DFT results

DFT-PBEsol predicts that tetragonal MnZn2CoSe4 (P-42m, #111) (+0.75% uniaxial strain along [001]) (remark: doubtful: a reported test of magnetic order or of stability may not show what is said of it) has a magnetic moment of 0.2 μB per atom. DFT (r2SCAN) gives tetragonal La6MnZnN2 (I4/mmm, #139) (-2.4% biaxial strain in the (110) plane) a magnetic moment of 0.2 μB per atom. PBEsol+SOC gives tetragonal Co3CuAl2 (P4mm, #99) (-1.5% biaxial strain in the (001) plane) a magnetic moment of 0.4 μB per atom. v2-sregTM predicts that WRu (Pm-3m) (remark: doubtful) has a magnetic moment of 0.5 μB per atom. LDA (VWN) gives tetragonal HfNb2Mn3 (P4/mmm, #123) a magnetic moment of 0.0 μB per atom. r2SCAN+D3(BJ) gives trigonal VZrS3Te (P3m1, #156) a magnetic moment of 0.2 μB per atom. WC gives L12 CrNi3 (Pm-3m) (+1% uniaxial strain along [001]) a magnetic moment of 0.5 μB per atom. DFT-PBEsol predicts that hexagonal Mn2Ge (P63/mmc, #194) (-1% biaxial strain in the (0001) plane) has a magnetic moment of 1.3 μB per atom. DFT (LDA) predicts that Fe3Si (Fm-3m) (-1.6% uniaxial strain along [001]) has a magnetic moment of 1.0 μB per atom. Experimentally, unstrained Fe3Si (DO3, Fm-3m) has a saturation moment per atom of 1.2 μB (extrapolated to 0 K). HSE12s gives L10 iron platinum (P4/mmm, #123) (+3% uniaxial strain along [100]) a magnetic moment of 1.9 μB per atom. Experimentally, unstrained FePt (P4/mmm) has a net moment of 1.7 μB/atom.